Calculated properties

HSE06 hybrid DFT gives 2H-NiBaO3 a calculated lowest direct bandgap of 3.26 eV.
HSE06 hybrid DFT predicts that Mg3WN4 (space group Pmn21) has a calculated lowest direct bandgap of 4.46 eV, a calculated E_gap with SO coupling of 4.45 eV, a ρ_calc of 5.04 g cm⁻³ and an energy relative to the most stable decomposition products of 28 meV atom⁻¹.
HSE06 hybrid DFT gives Ga2Hg6Se9 (space group No. 118) a calculated lowest direct bandgap of 0.81 eV, a calculated E_gap with SO coupling of 0.71 eV, a ρ_calc of 7.09 g cm⁻³ and an energy relative to the most stable decomposition products of 11 meV atom⁻¹.
HSE06 hybrid DFT predicts that MgBeTe2 (space group I-42d) has a calculated lowest direct bandgap of 2.86 eV, a calculated E_gap with SO coupling of 2.58 eV, a ρ_calc of 4.35 g cm⁻³ and an energy relative to the most stable decomposition products of 39 meV atom⁻¹.
r2SCANh gives Sr4Ag6HgCdAs6O24 (space group No. 2) a calculated lowest direct bandgap of 2.36 eV, a calculated E_gap with SO coupling of 2.34 eV and a ρ_calc of 5.80 g cm⁻³.
HSE06 hybrid DFT gives Gd2Ti2O5Se2 (space group I4/mmm) a calculated lowest direct bandgap of 1.27 eV.
HSE06 hybrid DFT predicts that Y3SbO7 (space group Cmcm) has a calculated lowest direct bandgap of 5.13 eV and a calculated E_gap with SO coupling of 4.86 eV.
PBE0 gives BiPb2TlCs4F12 (space group No. 2) a calculated lowest direct bandgap of 4.64 eV, a calculated E_gap with SO coupling of 3.79 eV, a ρ_calc of 5.68 g cm⁻³ and an energy relative to the most stable decomposition products of 15 meV atom⁻¹.
HSE06 hybrid DFT gives SrSi2S5 (space group No. 122) a calculated lowest direct bandgap of 3.81 eV and a calculated E_gap with SO coupling of 3.78 eV.
HSE06 hybrid DFT gives Al2CdSiP4 (space group No. 82) a calculated lowest direct bandgap of 2.07 eV and a calculated E_gap with SO coupling of 2.05 eV.
HSE06 hybrid DFT predicts that BeSi2CN2 (space group Cmc21) has a calculated lowest direct bandgap of 5.09 eV, a ρ_calc of 3.25 g cm⁻³ and an energy relative to the most stable decomposition products of 50 meV atom⁻¹.
HSE06 hybrid DFT predicts that Re2Zn4Te3O20 (space group No. 147) has a calculated lowest direct bandgap of 1.83 eV and a calculated E_gap with SO coupling of 1.80 eV.
HSE06 hybrid DFT predicts that Al2TeSe2 (space group No. 9) has a calculated lowest direct bandgap of 1.95 eV and a calculated E_gap with SO coupling of 1.85 eV.
HSEsol predicts that In3SbO7 (space group No. 2) has a calculated lowest direct bandgap of 2.91 eV, a calculated E_gap with SO coupling of 2.76 eV, a ρ_calc of 7.35 g cm⁻³ and an energy relative to the most stable decomposition products of 67 meV atom⁻¹.
HSE06 hybrid DFT predicts that Cu2MgSn3S8 (space group R-3m) has a calculated lowest direct bandgap of 1.54 eV and a calculated E_gap with SO coupling of 1.44 eV. As measured, Cu2MgSn3S8 (cubic, Fd-3m) has a band gap of 1.65 eV (powder).
HSE06 hybrid DFT gives BP (space group No. 136) a calculated lowest direct bandgap of 2.04 eV. Experimentally, BP (F-43m) has a smallest direct gap of 4.25 eV (film, photo- and electroreflectance).
HSE06 hybrid DFT predicts that tetragonal TiPbO3 has a calculated lowest direct bandgap of 3.98 eV and a calculated E_gap with SO coupling of 3.05 eV.
HSE06 hybrid DFT gives Y2CsAsS2 (space group No. 164) a calculated lowest direct bandgap of 2.30 eV and a calculated E_gap with SO coupling of 1.22 eV.
HSE06 hybrid DFT gives IrBi3O6 (space group No. 206) a calculated lowest direct bandgap of 1.26 eV, a calculated E_gap with SO coupling of 1.33 eV, a ρ_calc of 9.60 g cm⁻³ and an energy relative to the most stable decomposition products of 182 meV atom⁻¹.
HSE06 hybrid DFT gives InScO3 (space group No. 161) a calculated lowest direct bandgap of 4.49 eV, a calculated E_gap with SO coupling of 4.48 eV, a ρ_calc of 5.67 g cm⁻³ and an energy relative to the most stable decomposition products of 49 meV atom⁻¹.
r2SCAN+U+rVV10 predicts that GeWO5 (space group No. 13) has a calculated lowest direct bandgap of 3.47 eV.
HSE06 hybrid DFT predicts that SnCa3Te4 (space group No. 221) has a calculated lowest direct bandgap of 0.70 eV and a calculated E_gap with SO coupling of 0.36 eV.
HSE06 hybrid DFT predicts that BeCO3 (space group No. 91) has a calculated lowest direct bandgap of 8.24 eV.
HSE06 hybrid DFT predicts that ZrBaSe3 (space group No. 62) has a calculated lowest direct bandgap of 0.97 eV and a calculated E_gap with SO coupling of 0.90 eV.
r2SCAN meta-GGA predicts that MgCu4O5 (space group No. 87) has a calculated lowest direct bandgap of 0.88 eV.
HSE06 hybrid DFT gives SnAl2O5 (space group No. 63) a calculated lowest direct bandgap of 5.22 eV.
HSE06 hybrid DFT predicts that stannite ZnCu2GeSe4 has a calculated lowest direct bandgap of 0.88 eV, a calculated E_gap with SO coupling of 0.80 eV, a ρ_calc of 5.46 g cm⁻³ and an energy relative to the most stable decomposition products of 7 meV atom⁻¹. In experiments on it, the density is 5.5 g/cm³ (tetragonal stannite, observed). In experiments on ZnCu2GeSe4 (I-4), the band gap is 1.38 eV (powder, diffuse reflectance).
HSE06 hybrid DFT predicts that TlCsTe2 (space group No. 15) has a calculated lowest direct bandgap of 1.40 eV.
HSE06 hybrid DFT predicts that Al4ScY3O12 (space group No. 6) has a calculated lowest direct bandgap of 6.71 eV.
HSE06 hybrid DFT gives BeZnS2 (space group No. 26) a calculated lowest direct bandgap of 4.51 eV.
HSE06 hybrid DFT predicts that BiSbF7 (space group P1) has a calculated lowest direct bandgap of 5.18 eV, a calculated E_gap with SO coupling of 4.74 eV, a ρ_calc of 4.67 g cm⁻³ and an energy relative to the most stable decomposition products of 26 meV atom⁻¹.
HSE06 hybrid DFT predicts that BeF2 (space group R-3m) has a calculated lowest direct bandgap of 10.25 eV.